Calculated properties

According to r2SCAN+U, FeLiO4Ti in Imma has a theoretical density of 3.91 g cm⁻³ and an E_hull (compound itself excluded from the hull) of 39 meV/atom.
At the r2SCAN+rVV10 level, CaF2P2Si2 in P3m1 shows a bulk modulus B of 48 GPa.
According to HSE06, HfOSe in R-3m has a computed lowest direct bandgap of 2.82 eV.
According to r2SCAN, Co3Si2Y in P6/mmm has a volume of 13 Å3/atom.
According to r2SCAN+rVV10, LiNaO4Te in P2/c has a bulk modulus B of 65 GPa.
In experiments on As2SeTe2 (amorphous), the optical gap is 0.89 eV (optical absorption edge). At the r2SCAN+D4 level, As2SeTe2 in Cm shows a computed E_g of 1.3 eV.
As measured, TlF (P4/nmm) has a volume of 21.91 Å³/atom (diffraction). According to HSE06, tetragonal TlF in P4/nmm has a volume of 24 Å3/atom.
At the r2SCAN+rVV10 level, Cl3HgK in Pnma shows a theoretical density of 4.42 g cm⁻³, an E_hull (compound itself excluded from the hull) of -18 meV/atom and a cohesion energy of 2.58 eV/atom.
At the r2SCAN level, AsHoSeTh in R3m shows a theoretical density of 9.05 g cm⁻³, an E_hull (compound itself excluded from the hull) of 31 meV/atom and a total DOS at the Fermi energy of 0.50 per eV per atom.
According to r2SCAN, C3Cr2Y2 in C2/m has a heat of formation of -0.3 eV/atom.
Experiment gives Cl3CsSn (Pm-3m) a band gap of 2.83 eV (cubic perovskite, powder, 300 K, UV-visible diffuse reflectance). At the HSEsol level, cubic Cl3CsSn in Pm-3m shows a computed E_g of 1.1 eV.
Experimentally, CLi2N2 (I4/mmm) has a volume of 11.78 Å³/atom (diffraction). At the r2SCAN+rVV10 level, CLi2N2 in Pnnm shows a volume of 10 Å3/atom.
At the r2SCAN+D4 level, Br2C2N2S in P21/m shows a computed E_g of 3.2 eV.
According to r2SCAN+rVV10, PbPtBr6 in I-4 has a heat of formation of -0.6 eV/atom.
According to PBE, O4RbV2 in C2/m has a max. atomic moment of 1.13 μ_B, a J_s of 0.35 T, an abs((N_↑ − N_↓)/(N_↑ + N_↓)) at E_F of 100 % and a magnetic energy difference ΔE = E_other − E_FM (lowest-energy other order) of 0.0 meV per magnetic atom.
At the HSE06 level, Br4CaPb in C2/m shows a computed lowest direct bandgap of 4.10 eV.